First-principles data

| formula | symmetry | functional | result | experiment |
|---|---|---|---|---|
| tetragonal CuSr2O2Br2 | I4/mmm, #139 | PBE | m_spin(Cu) 0.00 μB | - |
| trigonal Mn2SrAs2 | P-3m1, #164 | r2SCANh | m_spin(Mn) 4.26 μB | ordered moment = 3.6 μB (trigonal CaAl2Si2-type, for Mn, neutron diffraction) |
| β-pyrochlore Os2RbO6 | - | r2SCAN0 | computed band gap E_g 0.00 eV | band gap = 0 eV (a metal, no gap) |
| tetragonal ZnEu2Ge2OS6 | P-42_1m, #113 | PBE+D3 | m_spin(Eu) 6.70 μB | - |
| rock-salt CoO | Fm-3m | r2SCAN0 | m_spin(Co) 2.64 μB | ordered moment = 3.7 μB (rock salt, for Co) |
| monoclinic dithallium telluride | C2/c, #15 | vdW-DF-cx | heat of formation -0.26 eV atom⁻¹ | formation enthalpy = -92 kJ/mol, or -0.318 eV/atom (298 K) |
| hexagonal diiron phosphide | - | BEEF-vdW | total magnetic moment per atom 1.01 μB per atom | net moment = 0.98 μB/atom (by magnetisation measurements, on a single crystal) |
| orthorhombic NbCuCs2Se4 | Fddd, #70 | HSE06+D3 | lattice constant a 5.747 Å; cell length b 14.174 Å; lattice parameter c 24.649 Å | a = 5.804, b = 14.486, c = 25.418 Å (293 K, diffraction, on the paper's own axes) |